Simulation summary

DFT (PBE) predicts that cubic zirconium carbide (biaxial ε∥ = +1.6%, (110) plane) has a theoretical VBM–CBM gap of 0.00 eV. r2SCAN meta-GGA gives a sheet of TiSe2 an average nearest-neighbor distance of 2.556 angstrom, a thickness excluding van der Waals radii of 3.047 angstrom, a unit cell dimension a of 3.554 angstrom and a ⟨d⟩ from the Ti site to its 6 NNs of 2.556 angstrom. DFT (PBE) predicts that tetragonal TiHfCN [P4/mmm] (biaxial ε∥ = -1%, (001) plane) has a lowest optical phonon frequency at Γ (imaginary shown as negative) of 221.1 1/cm. PET-OMAD-S (machine-learned potential) gives tetragonal niobium dioxide [I4₁/amd] (biaxial ε∥ = -1%, (110) plane) a V/N of 11.6 Å^3/atom. Experiment gives unstrained NbO2 (I41/a) a volume of 11.69 Å³/atom (diffraction). CHGNet 0.3.0 (machine-learned potential) predicts that orthorhombic NbWTi₂O₈ [Immm] (+3% [100] uniaxial strain) has an E(ε) − E(0) of 4.887 meV atom⁻¹ and a uniaxial stress (+ tensile, − compressive) of 4.398 GPa. RPBE gives cubic BaCaLuAsO₆ [F4̄3m] a theoretical VBM–CBM gap of 3.21 eV. SevenNet-l3i5 (machine-learned potential) predicts that cubic NaLaSn₂O₆ [Fm3̄m] (external pressure of 10 GPa) has a V/N of 12.8 Å^3/atom. DFT (PBEsol) gives hexagonal TaNbC₂ [P6̄m2] (biaxial ε∥ = +1.6%, (0001) plane) a V/N of 13.2 Å^3/atom.